First-principles data

Formula, Space group, System, expt., Functional, Average volume per atom [Å^3/atom]
Ba₅Ga₄Se₁₀, "Fmm2, orthorhombic", -, -, DFT (r2SCAN), 29
Hf₃CuO, "Cmcm, orthorhombic", -, -, DFT (r2SCAN), 16
PbO, Cmcm, -, "PbO (P4/nmm): volume = 19.63 Å³/atom (78 K, diffraction)", r2SCAN+rVV10, 19
Ni₂MnTe₃, "P6₃/mmc, hexagonal", -, -, rev-vdW-DF2, 19
BiInTe, Pnma, -, -, r2SCANh, 36
Y2ScPt, Pnma, -, -, DFT (r2SCAN), 26
Nb₂₄Al₈BC₁₆F, "P-6m2, hexagonal", spin-paired calculation, -, DFT (r2SCAN), 13
Pr₃HoO₆, "Ia-3, cubic", -, -, DFT (r2SCAN), 17
CdCN₂, "I-42d, tetragonal", -, CdCN2 (R-3m): volume = 13.10 Å³/atom (diffraction), DFT (r2SCAN), 17
CTe₇S₁₆, "R-3m, rhombohedral", -, -, HSE06+D3, 22
Zr₃PdGa₃, "Cmcm, orthorhombic", -, -, DFT (r2SCAN), 18
Nb2PtTe6, C2/m, -, -, vdW-DF-cx, 26
La₃TlO, "Pm-3m, cubic", -, -, r2SCAN+rVV10, 26
ilmenite NaSbO3, R-3, no spin, NaSbO3 (R-3): volume = 12.92 Å³/atom (diffraction), DFT (r2SCAN), 13
Dy3BiO3, C2/m, -, -, r2SCAN+rVV10, 19
Cs₂MnBr₅, "P4/mmm, tetragonal", -, -, r2SCAN+rVV10, 37
PrMgIn, P-62m, -, -, DFT (r2SCAN), 28
La₂MgTiO₆, "P2₁/c, monoclinic", -, volume = 12.10 Å³/atom (diffraction), DFT (r2SCAN), 12
KOs₂O₆, "I4₁22, tetragonal", -, KOs2O6 (Fd-3m): volume = 14.25 Å³/atom (diffraction), r2SCAN+rVV10, 14
Ta₃CoAl₂C, "Fd-3m, cubic", -, -, DFT (r2SCAN), 14
NaNd2OsO6, P21/c, -, "volume = 12.94 Å³/atom (294 K, diffraction)", r2SCAN+rVV10, 13
GdCo2, Fd-3m, -, -, DFT (r2SCAN), 16
Al₃₂O, "P-43m, cubic", spin-paired calculation, -, DFT (r2SCAN), 16
CuBeGaSe₃, "Cm, monoclinic", -, -, HSE06+D3, 19
PtSnS, Pca21, -, -, DFT (r2SCAN), 19
Ag2MgSiTe4, I-42m, -, -, r2SCANh, 31
Y₈CoNi₈Bi₇, "F-43m, cubic", -, -, DFT (r2SCAN), 22
Ti₂Be₂Ga, "Cmmm, orthorhombic", -, -, DFT (r2SCAN), 13
Ag₂InGaS₄, "I-4, tetragonal", -, -, DFT (r2SCAN), 23
La₃Pt₈Ga₃, "Pnnm, orthorhombic", -, -, r2SCAN+rVV10, 19
La₂Rh₃Si₅, "Ibam, orthorhombic", -, -, DFT (r2SCAN), 18
YCoW₂O₈, "Pc, monoclinic", -, -, r2SCAN+U, 12